When monoclinic Ti4Nb2C3N3 in Pm is calculated with PBEsol, the enthalpy of formation is -1.27 eV per atom.
In the lab, HfO2 (monoclinic, P21/c) shows a smallest direct gap of 5.61 eV (powder, 300 K, diffuse reflectance). When HfO2 in Pca21 is calculated with HSE06@PBE, the theoretical E_g^dir is 6.482 eV.